G0W0@r2SCAN gives Ba2Sr(PO4)2 (space group R-3m) a theoretical G0W0 band gap of 8.54 eV.
DFT (r2SCAN) predicts that RbBiGeS₄ (space group P2₁/c) has a magnetic moment of 0.00 Bohr magnetons per atom.
DFT (r2SCAN) gives MgGeAs₂ (space group I-42d) a r2SCAN Ead(H₂O) of -1.35 eV.
hybrid DFT (HSE06) predicts that Sn₃Bi₂Sb₆ (space group R-3m) has a theoretical energy gap of 0.00 eV.
DFT (r2SCAN) gives Li₂ZnF₄ (space group P4₁22) an incompressibility of 67 GPa.
r2SCANh predicts that Ca₇Cu₁₆MgS₁₆ (space group P-3m1) has a heat of formation of -1.11 eV per atom.
DD-RSH-CAM with spin-orbit coupling predicts that Cs₂Sn₂O₃ (space group I2₁3) has a theoretical excess of the smallest direct bandgap over the fundamental bandgap at the DD-RSH-CAM level of 0.00 eV.
DFT (r2SCAN) gives Tm₃Pt₄ (space group R-3) a volume of 19.5 Å^3/atom.
DFT (r2SCAN) predicts that the (101) surface plane of PrNi₂P₂ (space group I4/mmm) (spin-restricted) has a surface energy σ of 1.18 J/m².
r2SCAN+D4 gives β-V2O5 (space group P21/m) a theoretical energy gap of 1.81 eV. As measured, V2O5 (Pmmn) has a band gap of 2.4 eV.
r2SCAN+rVV10 gives the (100) surface of Sr3Ga2As4 (space group C2/c) a surface energy σ of 0.72 J/m².
DFT (r2SCAN) predicts that Cs₂LiAsO₄ (space group Cmc2₁) has a density of 4.55 g cm⁻³, a decomposition energy ΔEd (compound minus competing phases) of -10 meV per atom and an E_coh per atom of 4.09 eV per atom.
DFT (r2SCAN) predicts that gamma-B has an incompressibility of 227 GPa. Experimentally, it has a bulk modulus of 227 GPa (γ (orthorhombic)).
hybrid DFT (HSE06) predicts that zinkosite (ZnSO₄) has a theoretical energy gap of 6.25 eV.
r2SCAN+rVV10 predicts that Hf₂GaSb₃ (space group P-4m2) has a volume of 21.8 Å^3/atom.
r2SCAN+rVV10 gives the (211) surface plane of CuAlGeTe₄ (space group I-4) a surface energy σ of 0.54 J/m².
r2SCAN+U gives Ca₃FeAlHf₂SiO₁₂ (space group I-42d) a maximum magnetic moment on an individual atom of 3.78 μ_B, a spontaneous magnetization of 0.00 T and a magnetic energy difference ΔE = E_other − EFM (lowest-energy other order) of -9 meV per magnetic atom.
DFT (r2SCAN) predicts that the (112) surface of LaZn2Al2 (space group I4/mmm) has a vacuum work function of 3.67 eV.
hybrid DFT (HSE06) gives orthorhombic CsSrCl₃ (space group Pnma) a theoretical energy gap of 6.76 eV.
DFT (r2SCAN) predicts that CsAlO₂ (space group Fd-3m) has a volume of 16.8 Å^3/atom. When it is measured, the volume is 16.60 Å³/atom (diffraction).
DFT (r2SCAN) gives the (10-10) surface plane of Th₃InC₂ (space group P6₃/mmc) a surface energy σ of 1.10 J/m².
the study of a defect (r2SCAN+rVV10, against HSE06's band edges) predicts that Cu on Pb's site in Cs2PbO2 (space group P-1) has a ΔEf of the defect at midgap under optimal growth conditions for its formation of 0.61 eV.
r2SCAN+rVV10 predicts that MgAlCrS₄ (space group Imma) has a theoretical energy gap of 2.10 eV.
DFT (r2SCAN) gives RuPt₃ (space group P4/mmm) a shear modulus μ of 109 GPa and a modulus of elasticity of 291 GPa.